First-principles data

Ge2BiSbTe5 (No. 160)
functional: rev-vdW-DF2
lattice parameter a: 4.262 angstrom
c-axis length: 53.65 angstrom
volumetric mass density: 6.575 g cm⁻³
avg. NN distance rNN: 2.974 angstrom
shortest Ge–neighbor distance in the first coordination shell: 2.840 angstrom
largest Ge–ligand distance in the first coordination shell: 2.848 angstrom

B6N5P (No. 8), +2.4% biaxial strain in the (001) plane
functional: GFN1-xTB (tight binding)
atomic volume: 7 Å³ per atom

ordered Si0.5Ge0.5 (No. 187), +1.6% biaxial strain in the (0001) plane
functional: r²SCAN
remark: without LO-TO splitting
ω_max(Γ): 466 cm^-1
experiment: Si0.5Ge0.5 (diamond-type random alloy, Fd-3m): highest zone-centre phonon = 490 cm⁻¹ (film, 300 K, Raman scattering)

KLiH2Te2 (Pm), +1.6% uniaxial strain along [001], other dimensions held
functional: PBE
hole effective mass mh* harmonically averaged over directions: 0.822 mₑ
strain energy per atom: 0.298 meV atom⁻¹
uniaxial stress (tension positive): 0.273 GPa

LiIn5Se8 (No. 216)
functional: PET-OMAD-S (machine-learned potential)
remark: without LO-TO splitting
ω_max(Γ): 265 cm^-1

Pb2SnHgTe4 (No. 123), +4.5% biaxial strain in the (110) plane
functional: PBEsol
atomic volume: 34 Å³ per atom

GeC5 (No. 156), +2.4% biaxial strain in the (0001) plane, other dimensions held
functional: PBEsol
remark: without LO-TO splitting
ω_max(Γ): 1215 cm^-1

Se (No. 221)
functional: PBE+D3(BJ)
density of electronic states g(E) within roughly 0.2 eV on either side of the Fermi level: 0.479 states/eV per atom
average electron speed at the Fermi level: 16.35 10⁵ m/s

Sc3Ge2Cl (No. 164)
functional: PET-OMAD-S (machine-learned potential)
C44: 27.08 GPa

fcc Pt
functional: LDA
density of electronic states g(E) within roughly 0.2 eV on either side of the Fermi level: 1.884 states/eV per atom
average electron speed at the Fermi level: 4.110 10⁵ m/s
free-carrier plasma energy averaged over all directions: 8.444 eV
ρ × λ (directional average): 3.583 10⁻¹⁶ Ω m²
experiment: plasma energy = 5.15 eV (Drude fit by eye to infrared optical constants)

Hf4CN3 (No. 166)
functional: PBEsol
enthalpy of formation: -1.8 eV per atom

3C-AlN
functional: LDA
atomic volume: 10 Å³ per atom
experiment: AlN (P63mc): volume = 10.43 Å³/atom (diffraction)

NaCoO2 (No. 59), +2% uniaxial strain along [001]
functional: PBE
max. atomic spin moment ms: 1.599 μ_B
strain energy per atom: 1.938 meV atom⁻¹
uniaxial stress (tension positive): 3.023 GPa

Cs2PbSnI6 (No. 83), -2.4% biaxial strain in the (001) plane
functional: PBEsol
strain energy per atom: 6.166 meV atom⁻¹
mean biaxial stress (tension positive): -0.925 GPa

In2PSb (R-3m)
functional: MACE-MPA-0 (machine-learned potential)
enthalpy of formation: 0.0 eV per atom

SnSe2, sheet
functional: HSE06
calculated band gap Eg: 1.5 eV

CoBr2, atomically thin sheet, +1.6% uniaxial strain along a shortest lattice vector
functional: optB88-vdW
magnetic moment per atom: 1.0 Bohr magnetons per atom

SrBi2Se4, atomically thin sheet
functional: revPBE+D3
average two-dimensional elastic modulus E2D: 76.87 N/m

InAgO (Cmme)
functional: MS2
remark: doubtful: it includes the strain energy of another functional's geometry
enthalpy of formation: -0.3 eV per atom

ordered WS1.5Se0.5 (No. 31)
functional: PBE+D3(BJ)
energy relative to the ordered Pmm2 structure: -2.379 meV atom⁻¹

ordered HfBr1.5Cl1.5 (No. 8), +1% biaxial strain in the (001) plane
functional: PBE+D3(BJ)
largest Cl–ligand distance in the first coordination shell: 2.564 angstrom
(001) out-of-plane strain: -0.480 %

RuGe2 (Cmce), +2% biaxial strain in the (001) plane
functional: PET-MAD-S 1.6 (machine-learned potential)
strain energy per atom: 6.417 meV atom⁻¹
mean biaxial stress (tension positive): 3.227 GPa

Y3Al5N8 (No. 35)
functional: PET-MAD-S 1.6+D3(BJ) (machine-learned potential)
enthalpy of formation: -1.5 eV per atom

TiGe3O8 (No. 12), +1% biaxial strain in the (010) plane
functional: rigid-ion Morse (force field)
strain energy per atom: 2.771 meV atom⁻¹
mean biaxial stress (tension positive): 4.493 GPa